Simulation summary

Formula  Symmetry  Theory  Calculated VBM–CBM gap [eV]  observed
Y2MnO4  Pbam, No. 55  DFT-r2SCAN  0.72  -
RePSe  P21/c  DFT-r2SCAN  0.00  -
Tl2Si2Te5  C2/c  r²SCAN+rVV10  0.93  -
KMnCrTe2  Cccm, No. 66  DFT-r2SCAN  1.25  -
La3W2N7  I4/mmm, No. 139  DFT-PBE  0.00  -
MgAl2Se4  I-4, No. 82  HSEsol  3.69  -
NaCaLuF6  P3  PBE0  10.43  -
LuSc3N4  Pm-3m, No. 221  DFT-HSE06  0.81  -
CsAuI2  I41/amd, No. 141  DFT-HSE06  3.43  -
Lu3H2Te3F  P-62m  r²SCAN+rVV10  1.89  -
BaSrSnS4  Ama2  DFT-HSE06  3.52  -
BaAl2Si2  Pnma  DFT-HSE06  0.00  -
PdBrCl  P21/c, No. 14  r²SCAN+rVV10  1.20  -
RaMgAcTaO6  P42/mmc  DFT-HSE06  5.31  -
Ba2MgB6O12  R-3, No. 148  evGW0  8.91  optical gap 6.97 eV (single crystal, UV transmission cut-off)
SrZnSi2N4  P21, No. 4  DFT-HSE06  3.48  -
Cs4RbBr5  R-3m, No. 166  HSEsol  5.54  -
MnPbAs  P4/nmm, No. 129  DFT-r2SCAN  0.00  -
Sr7NiSn  I4/mmm  DFT-r2SCAN  0.00  -
OsSbSe  P21/c, No. 14  DFT-HSE06  1.79  -
Rb2AgAuF8  Fmmm, No. 69  DFT-HSE06  3.46  -
Li5Al2Cr3O10  P-1, No. 2  DFT-PBE  2.04  -
Ta2NbNi3B3  Amm2, No. 38  DFT-PBE  0.00  -
CsAgMg2Te3  P42/mmc, No. 131  DFT-HSE06  1.63  -